NbSi3C2Ge2 (space group Cm, no. 8) by GFN1-xTB (tight binding) -> bulk modulus 94 GPa
Ag-Au-Pd-In compound AgAuPd2In8 (space group P422, no. 89) by PET-OMat-S (machine-learned potential) -> elastic constant C44 11.10 GPa, Poisson's ratio (Hill average) 0.392, longitudinal speed of sound in a polycrystal 2.922 km/s, transverse speed of sound in a polycrystal 1.234 km/s, elastic Debye temperature 148.0 K
Rh-Cu-Al compound RhCuAl4 (space group I422, no. 97) by PET-OMAD-S (machine-learned potential) -> volume 15 Å³/atom
MgAlCH (space group P4/mmm, no. 123), +0.75% uniaxial strain parallel to [110] by RPBE -> volume 10 Å³/atom
ordered Ge0.5Si0.5O2 (space group I41md, no. 109), +0.75% uniaxial strain parallel to [001] by GGA-PBEsol -> volume 9 Å³/atom
Te2Ta2O9 (space group Fdd2, no. 43) by r²SCAN (remark: doubtful) -> hole mass (harmonic mean over directions) 1.382 m_e
silver copper iodide (AgCuI2) (space group R-3m, no. 166) by GGA-PBEsol -> density 7.272 g/cm³, mean distance to the nearest neighbour 2.856 Å, lattice constant a 4.061 Å, lattice constant c 20.39 Å, mean distance from the I site to its 6 nearest neighbours 2.898 Å
cobalt nickel silicide (Co3NiSi8) (space group Pm-3m, no. 221) by PET-OMat-S (machine-learned potential) -> bulk modulus 160 GPa
potassium silver sulfide (K5AgS3) (space group P-62m, no. 189) by GGA-PBEsol (remark: without LO-TO splitting) -> top optical phonon 259 cm-1
Ru-Rh compound Ru11Rh (space group Pmm2, no. 25) by GGA-PBE -> density of states within about 0.4 eV of the Fermi level 0.886 states/eV per atom
indium gallium aluminum oxide (InGaAl2O6) (space group Cm, no. 8), under biaxial strain of +1% in the (001) plane by HSE06@PBE -> calculated band gap 4.4 eV
calcium magnesium hydride (CaMgH4) (space group P4/mmm, no. 123) by r²SCAN -> volume 11 Å³/atom
ordered W0.25Mo0.75O3, two-dimensional crystal, +2% in-plane uniaxial strain perpendicular to the shortest lattice vector, other dimensions fixed by GGA-PBEsol (remark: doubtful) -> ionization energy 8.1 eV
ordered Mg0.5Zn0.5O (space group P-4m2, no. 115), [110]–[001] shear strain: +5.4% by PET-OMat-S (machine-learned potential) -> lowest optical phonon at the zone centre (negative if imaginary) 109.5 cm⁻¹
indium gallium aluminum selenide (In2GaAlSe6) (space group P-6m2, no. 187) by GGA-PBE -> calculated band gap 0.0 eV
w-InN, at a pressure of 4.5 GPa by GFN1-xTB (tight binding) (remark: without LO-TO splitting) -> top optical phonon 457 cm-1; vs expt.: InN (F-43m): highest zone-centre phonon 457 cm⁻¹ (film, Raman scattering)
copper scandium gallium oxide (Cu4ScGa3O8) (space group P-3m1, no. 164) by MACE-MPA-0 (machine-learned potential) (remark: without LO-TO splitting) -> top optical phonon 679 cm-1
NaLiTa2O4 (space group P-3m1) by GGA-PBE -> density 9.052 g/cm³, mean distance to the nearest neighbour 2.174 Å, lattice constant a 2.941 Å, lattice constant c 11.16 Å, mean distance from the Ta site to its 6 nearest neighbours 2.159 Å
InGa3As2Sb2 (space group P3m1) by AM05 -> volume 28 Å³/atom
LiZnPS4 (space group I-4, no. 82) by GGA-PBEsol (remark: without LO-TO splitting) -> top optical phonon 545 cm-1
AuTe2I (space group Pmma, no. 51), +1.5% uniaxial strain parallel to [001] by r²SCAN -> energy relative to the unstrained cell 0.798 meV/atom, uniaxial stress, positive in tension 0.545 GPa
cuprite Cu2O, +1.5% uniaxial strain parallel to [001] by MACE-MPA-0+D3(BJ) (machine-learned potential) (remark: without LO-TO splitting) -> top optical phonon 636 cm-1; vs expt.: unstrained Cu2O (cuprite, Pn-3m): highest zone-centre phonon 605 cm⁻¹ (single crystal, infrared reflectance with Kramers-Kronig transformation)
NiIBr, two-dimensional crystal by GGA-PBEsol (remark: doubtful) -> ionization energy 4.9 eV
chromium aluminum tin carbide (Cr4AlSnC2) (space group P-6m2, no. 187), under biaxial strain of -2.4% in the (0001) plane by revTPSS -> density of states within about 0.2 eV of the Fermi level 0.827 states/eV per atom, spin polarisation near the Fermi level -12.02 %, largest spin moment on one atom 0.555 μB